Relaxed structures from a DFT study of Bi on Y's site in Y3Al5O12 (Ia-3d)

They can include metastable forms and reference structures, such as a clean host or a free molecule. Learned potentials proposed many of the starting structures, and made any amorphous part.

A periodic cell (Al20BiO48Y11), relaxed in HSE06:
80
Lattice="6.0052 6.0052 -6.0052 6.0052 6.0052 6.0052 6.0052 -6.0052 -6.0052" pbc="T T T"
O 11.589 0.63 -10.254
Al 10.496 0.004 -9.013
O 13.238 2.458 -8.646
O 9.371 1.219 -8.409
Al 12.012 3.019 -7.507
O 8.413 3.366 -7.225
O 7.809 -0.363 -6.614
O 6.614 -4.209 -6.376
O 11.414 1.797 -6.379
O 12.623 4.221 -6.37
Al 9.019 -1.499 -6.011
Al 6.018 0.002 -6.011
Al 12.007 0.001 -5.993
Y 9.013 1.503 -6.009
Al 9.024 4.502 -6.022
Y 15.019 4.51 -6.012
O 6.617 1.792 -5.651
O 7.797 5.641 -5.463
O 10.222 -0.361 -5.395
O 13.814 6.376 -5.407
O 8.416 -2.633 -4.801
O 14.418 2.647 -4.796
O 9.622 3.374 -4.8
Y 6.014 -2.99 -4.513
Al 6.006 2.994 -4.514
Y 12.021 3.006 -4.506
O 6.381 -0.597 -4.218
O 12.378 0.612 -4.213
O 11.664 5.406 -4.223
O 8.657 1.211 -3.615
O 15.376 4.794 -3.611
O 9.448 7.25 -3.635
O 4.797 2.402 -3.373
O 7.233 3.555 -3.376
O 13.226 8.408 -3.375
Y 4.512 0.005 -3.008
Al 7.518 0.004 -3.008
Y 10.517 0.003 -3.008
Al 3.006 3.006 -3.006
Al 9.029 2.99 -3.005
Bi 7.517 6.008 -3.008
Al 10.539 6.009 -3.008
Y 13.519 6.009 -3.008
O 4.797 -2.394 -2.643
O 10.813 2.391 -2.643
O 13.226 3.61 -2.64
O 8.656 -1.203 -2.401
O 2.644 1.214 -2.407
O 9.447 4.768 -2.381
O 6.381 0.604 -1.798
O 5.583 5.383 -1.767
O 11.664 6.613 -1.793
Y 6.014 2.997 -1.504
Al 12.016 3.007 -1.506
Y 12.021 9.012 -1.51
O 8.416 2.641 -1.215
O 3.608 3.365 -1.217
O 9.622 8.643 -1.216
O 4.228 -0.361 -0.61
O 10.223 0.369 -0.621
O 7.797 6.377 -0.553
O 11.422 4.217 -0.363
Al 6.018 0.006 -0.005
Al 12.006 0.006 -0.023
Y 3.011 1.507 -0.014
Al 9.019 1.506 -0.004
Y 9.017 4.506 0.003
Al 9.024 7.515 0.007
O 5.416 1.795 0.353
O 6.614 4.217 0.36
O 11.414 10.221 0.363
O 10.233 6.374 0.6
O 9.613 2.648 1.206
Al 6.012 3.005 1.495
O 8.649 4.799 2.397
O 4.808 3.622 2.632
Al 3.023 3.024 2.995
Al 9.012 3.006 2.995
Al 7.512 6.009 2.997
O 6.373 5.401 4.203

A periodic cell (Al20BiO48Y11, charge +2), relaxed in DD-RSH-CAM with forces of up to 0.12 eV/Å left:
80
Lattice="6.0052 6.0052 -6.0052 6.0052 6.0052 6.0052 6.0052 -6.0052 -6.0052" pbc="T T T"
O 11.782 0.551 -10.153
Al 10.51 -0.001 -9.011
Al 9.018 2.998 -9.001
O 13.208 2.317 -8.643
O 9.397 1.201 -8.415
Al 11.996 2.981 -7.502
O 8.431 3.371 -7.207
O 7.791 -0.362 -6.595
O 6.595 -4.218 -6.359
O 11.43 1.771 -6.365
O 12.59 4.2 -6.377
Al 9.005 -1.5 -6.007
Al 12.017 0.009 -5.969
Y 8.997 1.499 -6.008
Al 9.025 4.494 -5.987
Y 15.002 4.505 -6.008
Al 12.003 5.994 -6.004
O 6.585 1.803 -5.639
O 10.233 -0.367 -5.448
O 13.796 6.366 -5.422
O 7.813 5.636 -5.322
O 8.422 -2.651 -4.793
O 14.437 2.633 -4.81
O 9.591 3.358 -4.776
Y 6.021 -2.935 -4.526
Al 5.99 3.023 -4.515
Y 12.024 3.002 -4.504
O 6.363 -0.598 -4.22
O 12.393 0.581 -4.218
O 11.623 5.408 -4.207
O 8.63 1.211 -3.588
O 15.402 4.803 -3.601
O 9.241 7.148 -3.559
O 4.814 2.418 -3.36
O 7.202 3.688 -3.373
O 13.23 8.421 -3.367
Al 9.004 -2.963 -2.995
Y 4.506 0 -3.005
Al 7.493 -0.001 -3.006
Y 10.511 -0.001 -3.006
Al 9.004 2.961 -3.016
Bi 7.512 6.003 -3.005
Al 10.511 6.004 -3.005
Y 13.512 6.004 -3.006
O 4.814 -2.42 -2.652
O 10.789 2.44 -2.639
O 13.231 3.588 -2.644
O 9.242 4.86 -2.452
O 8.63 -1.212 -2.423
O 2.648 1.213 -2.409
O 5.775 5.453 -1.862
O 6.363 0.596 -1.791
O 11.623 6.601 -1.804
Y 6.02 2.933 -1.486
Al 12.017 3.001 -1.506
Y 12.023 9.007 -1.505
O 8.422 2.65 -1.218
O 3.618 3.391 -1.221
O 9.59 8.651 -1.235
O 7.812 6.373 -0.691
O 4.196 -0.356 -0.586
O 10.233 0.365 -0.563
O 11.397 4.22 -0.391
Y 2.99 1.519 -0.07
Al 9.005 1.498 -0.004
Al 12.003 6.014 -0.007
Al 9.025 7.514 -0.025
Y 8.995 4.485 0.064
O 6.595 4.216 0.347
O 5.392 1.784 0.386
O 11.43 10.238 0.354
O 10.201 6.359 0.581
O 9.624 2.614 1.215
Al 6.011 3.003 1.5
O 8.653 4.79 2.403
O 4.784 3.563 2.634
Al 7.523 6.005 2.999
Al 9.018 9.011 2.99
O 6.387 5.423 4.212
Al 6.013 5.994 5.963

A periodic cell (Al20BiO48Y11, charge +1, net moment 1 μB), relaxed in DD-RSH-CAM with forces of up to 0.12 eV/Å left:
80
Lattice="6.0052 6.0052 -6.0052 6.0052 6.0052 6.0052 6.0052 -6.0052 -6.0052" pbc="T T T"
O 11.687 0.577 -10.2
Al 10.496 -0.001 -9.011
Al 9.013 3 -9.007
O 13.221 2.404 -8.642
O 9.378 1.206 -8.42
Al 12 3.001 -7.502
O 8.426 3.364 -7.217
O 7.796 -0.366 -6.595
O 6.591 -4.215 -6.367
O 11.425 1.787 -6.367
O 12.596 4.211 -6.371
Al 9.01 -1.5 -6.008
Al 12.013 0.008 -5.978
Y 9 1.498 -6.011
Al 9.021 4.495 -6.007
Y 15.008 4.505 -6.006
Al 12.008 6.001 -6.006
O 6.591 1.792 -5.645
O 10.227 -0.364 -5.43
O 7.799 5.634 -5.41
O 13.801 6.369 -5.422
O 8.426 -2.644 -4.797
O 14.431 2.64 -4.8
O 9.596 3.36 -4.793
Y 6.018 -2.965 -4.517
Al 5.994 3.002 -4.514
Y 12.02 3.005 -4.503
O 6.367 -0.595 -4.215
O 12.378 0.589 -4.21
O 11.644 5.413 -4.212
O 8.643 1.204 -3.596
O 15.383 4.797 -3.597
O 9.336 7.195 -3.585
O 4.803 2.411 -3.364
O 7.217 3.599 -3.375
O 13.224 8.421 -3.37
Al 9.009 -2.973 -2.997
Y 4.5 0 -3.007
Al 7.503 0 -3.006
Y 10.51 -0.001 -3.005
Al 9.009 2.971 -3.014
Bi 7.512 6.003 -3.005
Al 10.524 6.004 -3.006
Y 13.514 6.004 -3.004
O 4.804 -2.414 -2.648
O 10.795 2.424 -2.642
O 13.225 3.588 -2.64
O 8.642 -1.206 -2.415
O 2.642 1.211 -2.41
O 9.336 4.814 -2.426
O 6.367 0.593 -1.795
O 5.681 5.427 -1.816
O 11.644 6.596 -1.799
Y 6.019 2.964 -1.499
Al 12.011 3.002 -1.505
Y 12.02 9.004 -1.504
O 8.426 2.643 -1.213
O 3.605 3.374 -1.215
O 9.595 8.648 -1.219
O 4.208 -0.36 -0.594
O 10.227 0.362 -0.58
O 7.799 6.376 -0.602
O 11.41 4.215 -0.376
Y 2.991 1.505 -0.041
Al 9.011 1.499 -0.003
Y 8.998 4.5 0.035
Al 12.008 6.008 -0.005
Al 9.021 7.514 -0.004
O 5.405 1.789 0.369
O 6.591 4.212 0.355
O 11.425 10.222 0.357
O 10.213 6.364 0.588
O 9.61 2.63 1.21
Al 6.006 3.002 1.499
O 8.646 4.792 2.404
O 4.791 3.579 2.637
Al 7.514 6.005 3
Al 9.013 9.009 2.996
O 6.373 5.414 4.204
Al 6.008 5.996 5.972

A periodic cell (Al20BiO48Y11), relaxed in DD-RSH-CAM:
80
Lattice="6.0052 6.0052 -6.0052 6.0052 6.0052 6.0052 6.0052 -6.0052 -6.0052" pbc="T T T"
O 11.595 0.612 -10.248
Al 10.495 0.004 -9.013
O 13.236 2.47 -8.649
O 9.368 1.216 -8.424
Al 12.013 3.019 -7.508
O 8.428 3.364 -7.223
O 7.811 -0.361 -6.599
O 6.599 -4.207 -6.374
O 11.429 1.8 -6.377
O 12.608 4.219 -6.368
Al 9.019 -1.498 -6.011
Al 6.018 0.002 -6.011
Al 12.007 0.002 -5.993
Y 9.014 1.504 -6.009
Al 9.023 4.503 -6.023
Y 15.019 4.509 -6.012
O 6.603 1.794 -5.653
O 7.8 5.644 -5.475
O 10.221 -0.358 -5.41
O 13.817 6.374 -5.422
O 8.431 -2.636 -4.803
O 14.433 2.649 -4.798
O 9.606 3.372 -4.803
Y 6.013 -2.991 -4.512
Al 6.007 2.994 -4.513
Y 12.022 3.006 -4.506
O 6.379 -0.583 -4.216
O 12.375 0.597 -4.211
O 11.668 5.421 -4.221
O 8.659 1.208 -3.6
O 15.372 4.797 -3.597
O 9.442 7.245 -3.618
O 4.799 2.417 -3.37
O 7.23 3.543 -3.372
O 13.224 8.423 -3.372
Y 4.512 0.005 -3.008
Al 7.518 0.004 -3.008
Y 10.517 0.003 -3.008
Al 3.007 3.006 -3.006
Al 9.028 2.99 -3.005
Bi 7.517 6.008 -3.008
Al 10.54 6.009 -3.008
Y 13.519 6.009 -3.007
O 4.8 -2.408 -2.645
O 10.814 2.405 -2.646
O 13.224 3.595 -2.643
O 8.659 -1.2 -2.416
O 2.646 1.211 -2.421
O 9.442 4.773 -2.398
O 6.379 0.59 -1.8
O 5.588 5.4 -1.772
O 11.667 6.598 -1.795
Y 6.013 2.998 -1.504
Al 12.016 3.007 -1.506
Y 12.021 9.012 -1.509
O 8.431 2.644 -1.213
O 3.594 3.364 -1.214
O 9.607 8.645 -1.212
O 4.226 -0.359 -0.596
O 10.221 0.366 -0.606
O 7.8 6.373 -0.541
O 11.437 4.215 -0.362
Al 6.018 0.006 -0.006
Al 12.007 0.006 -0.022
Y 3.012 1.507 -0.014
Al 9.019 1.506 -0.005
Y 9.017 4.506 0.003
Al 9.023 7.515 0.007
O 5.431 1.798 0.351
O 6.599 4.214 0.357
O 11.43 10.218 0.361
O 10.23 6.372 0.586
O 9.599 2.65 1.204
Al 6.011 3.006 1.495
O 8.652 4.801 2.411
O 4.809 3.607 2.635
Al 3.023 3.023 2.995
Al 9.013 3.006 2.995
Al 7.512 6.009 2.997
O 6.371 5.416 4.201
